Experimentally, the (110) surface of InP (F-43m) has an electron affinity of 4.4 eV ((110) face, derived from the photoelectric threshold). With HSE12s, we obtain for the (110) surface plane of cubic InP (F-43m) (t_film = 18.7 Å) an electron affinity of 3.9 eV.
Calculations on the (11-20) surface plane of SnAlBaH (P3m1) (t_film = 6.9 Å) with r²SCAN yield an electron affinity of 3.7 eV.
With HISS, we obtain for the (100) surface of Cs2NiBr5 (I4mm) (18.8 Å film) an electron affinity of 6.1 eV.
With GGA-PBEsol, we obtain for the (010) surface plane of Hf2N2O (P21/m) (t_film = 3.4 Å) an electron affinity of 2.8 eV.